r²SCAN+U predicts that MnInF6 in P-1, no. 2 has an electron m* at 2° relative to the c axis of 2.9 m0, an electron effective mass at 3° from the b axis of 5.5 m0 and a mn* at 3° to the bc-plane normal of 21 m0.
r2SCAN meta-GGA gives ErRh2Si2 in I4/mmm, no. 139 a shear modulus of 96.2 GPa, an elastic modulus (E) of 243 GPa, a Poisson ratio of 0.26, a density of 8.91 g/cm^3, an inverse volume compressibility of 171 GPa and a universal anisotropy index (5G_V/GR + KV/KR − 6) of 0.23.
HSE06 hybrid DFT gives Ba2CaWO6 in I4/m a computed smallest direct band-gap energy Eg,dir of 4.36 eV, a bandgap calculated with spin–orbit coupling (SOC) of 4.33 eV and a computed smallest same-k valence-to-conduction gap with SOC of 4.35 eV. Experimentally, Ba2CaWO6 (I4/m) has a band gap of 3.6 eV (powder, diffuse reflectance) and an optical gap of 3.6 eV (at room temperature, from the onset of optical absorption).
r2SCAN meta-GGA gives URu2Al10 in Cmcm, no. 63 a size of the spin moment per uranium atom with spin-orbit interaction included of 2.26 μ_B.